Simulation summary

| Compound | Symmetry | Case | Functional | Remark | Result | observed |
|---|---|---|---|---|---|---|
| Bi2Se3 | - | nanosheet | GGA-PBEsol | - | ionisation energy 5.9 eV | - |
| ordered PbS0.5Se0.5(100) slab | Pmn2_1, #31 | thickness t = 6.4 Å | LDA | - | calculated energy band gap 0.5 eV | bulk PbS0.5Se0.5 (alloy, Fm-3m): band gap = 0.33 eV (300 K) |
| ordered Sr0.5Ca0.5H2 | - | slab cut parallel to the (010) plane, approximately 14 Å thick, indexed in the ordered unit cell, with Br on the outermost H sites | SCAN | - | calculated energy band gap 3.6 eV | - |
| MgGeN2(11-20) slab | P3m1, #156 | thickness t = 9.6 Å | GGA-PBEsol | - | mean nearest-neighbor separation 1.856 Å; film thickness measured between the outermost atomic centers 8.547 Å; minimum distance between any two atoms 1.730 Å | - |
| AgCuAl2 | - | (110) film, about 8 Å thick, with Pd for the outermost Ag | LDA | doubtful | electronic density of states near the Fermi level (within about 0.2 eV) 0.326 states/eV per atom | - |
| YAuH2O4 | Pm, #6 | - | r²SCAN | - | calculated energy band gap 0.0 eV | - |
| Al3PAsSb(010) slab | Imm2, #44 | thickness t = 4.1 Å | PBE+D3(BJ) | - | E_vac − E_CBM 3.8 eV | - |
| Ag2O3 | Fdd2, #43 | neutral missing silver atom, 30-site supercell | r2SCAN+D3(BJ) | - | net spin magnetisation per cell 3 μB; max. atomic spin moment m_s 1.008 μB | - |
| TiWN | P3m1, #156 | neutral missing tungsten atom, 27-site supercell | PW91 | - | electronic density of states near the Fermi level (within about 0.4 eV) 0.448 states/eV per atom | - |
| Ti3Sn | Cmcm, #63 | - | GGA-PBE | - | atomic volume 18 Å3/atom | - |
| AgAl(11-20) slab | P-6m2, #187 | thickness t = 10.4 Å | PBE+D3(BJ) | - | workfunction 4.1 eV | - |
| ScAgP2S6 | P-31c, #163 | nanosheet, 2L | PBE+D3(BJ) | - | cleavage energy E_cl 0.3 J/m2 | - |
| ordered In0.5Ga0.5As0.5Sb0.25P0.25 | Pm, #6 | - | GGA-PBE | doubtful: it includes the strain energy of another functional's geometry | InGaAsSb–InGaAsP mixing energy (Pmn21 endmembers as reference) 14.84 meV/atom | - |
| Zr6CN5(010) slab | Cmmm, #65 | thickness t = 6.9 Å | GGA-PBEsol | - | workfunction 2.5 eV | - |
| zinc-blende AlP | F-43m | Cd substituting for Al, 1 in 16 | revPBE+D3(BJ) | doubtful | substitutional energy 2.1 eV | - |
| SrCa3Pb12 | Im-3m | - | GGA-PBE | doubtful | electronic density of states near the Fermi level (within about 0.4 eV) 0.508 states/eV per atom | - |
| ordered Hf1.5Ti1.5N2O3 | Amm2, #38 | neutral antisite hafnium on the titanium sublattice (next to 2 N and 4 O), 48-atom supercell, elemental reference states | r2SCAN+D3(BJ)-ATM | doubtful: it includes the strain energy of another functional's geometry | formation enthalpy -1.0 eV | - |
| GeSb2Se4 | R3m | - | rev-vdW-DF2 | - | atomic volume 26 Å3/atom | - |
| hausmannite (Mn3O4) | - | - | HSE03 | not the ground state | calculated widest DOS gap near the Fermi level E_F 1.957 eV; calculated energy gap between occupied and unoccupied states 1.957 eV; max. atomic spin moment m_s 4.511 μB | ordered moment = 3.64 μB (hausmannite, for Mn, 4.7 K, octahedral B site) |
| rock salt LiCl(110) slab | - | thickness t = 7.2 Å | SevenNet-0 (machine-learned potential) | - | γ_surf 0.3 J/m2 | - |
| D019 Mg0.75Cd0.25 | - | neutral missing cadmium atom, 24-site supercell | GGA-PBE | doubtful | electronic density of states near the Fermi level (within about 0.4 eV) 0.381 states/eV per atom | - |
| antifluorite Li2S(110) slab | - | thickness t = 6.0 Å | LDA (VWN) | doubtful: it includes the strain energy of another functional's geometry | γ_surf 0.6 J/m2 | - |
| InAlSbBi | R3m, #160 | - | GGA-PBE | - | atomic volume 35 Å3/atom | - |
| La3Sn7 | Cmmm, #65 | indium atom occupying a tin lattice site (site 2 of 4), 7.14% In-doped | GGA-PBE | - | lattice parameter a 4.660 Å; lattice parameter b 26.18 Å; lattice parameter c 4.721 Å; mean distance between the dopant and its 10 nearest neighbours 3.365 Å; lattice volume change on a per-atom basis -0.212 % | - |